Computed values

formula & symmetry & case & functional & result & measured \\
\hline
Mn$_2$FeBr$_3$Cl$_3$ & Pmn2$_1$ & - & r²SCAN+U & calculated direct band gap 2.67 eV & - \\
Mg4Ir7As6 & Im-3m & - & r2SCAN & magnetic moment 0.0 μB/atom & - \\
iron(II) oxide & P$\bar{1}$ & - & r²SCAN+U & V/N 22 A^3/atom & FeO (R-3m): volume = 10.05 Å³/atom (10 K, diffraction) \\
cesium hexafluoroiodate(V) & Fm$\bar{3}$m & - & GW (G₀W₀@r²SCAN) & calculated band gap E$_g$ 8.2 eV & - \\
Na3YP6O18 & P312 & - & r2SCAN & theoretical density 2.76 g/cm³; signed distance to the hull of all other phases (positive above) 34 meV per atom; E$_{coh}$ per atom 5.34 eV/atom & - \\
YNiPdSn & F$\bar{4}$3m & - & r2SCAN & V/N 18 A^3/atom & - \\
CsTiBr$_3$ & P6$_3$/mmc & - & PBE & V/N 34 A^3/atom & volume = 32.27 Å³/atom (diffraction) \\
HfCoNi$_2$ & P6$_3$/mmc & - & r2SCAN & theoretical density 11.67 g/cm³; signed distance to the hull of all other phases (positive above) 65 meV per atom; E$_{coh}$ per atom 5.45 eV/atom; electronic DOS g(E$_F$) 0.37 per eV per atom & - \\
HfCuGe & P6$_3$/mmc & no spin & r2SCAN & calculated band gap E$_g$ 0.0 eV & - \\
indium oxyhydroxide & Pmn2$_1$ & - & HSE06 & calculated band gap E$_g$ 3.4 eV & optical gap = 3.7 eV (at an unstated temperature, by diffuse reflectance, on a powder) \\
BaHgO$_2$ & R$\bar{3}$m & - & HSE06 with spin-orbit coupling & calculated band gap E$_g$ 3.9 eV & - \\
Ta$_8$HgSe & P4mm & compare: mixture & RPBE & V$_0$ (RPBE) 22.34 A^3/atom; formation energy computed using the RPBE functional -0.009 eV/atom & - \\
Cr2Ga3 & P4/m & - & r2SCAN & V/N 15 A^3/atom & - \\
K$_2$ZrP$_2$ & Ibam & - & PBE & formation energy from the elements -0.7 eV/atom & - \\
Ba$_2$BiNbN$_2$ & P2$_1$/m & - & r²SCAN+rVV10 & formation energy from the elements -1.1 eV/atom & - \\
B1 zirconium nitride & - & - & r2SCAN & magnetic moment 0.0 μB/atom & - \\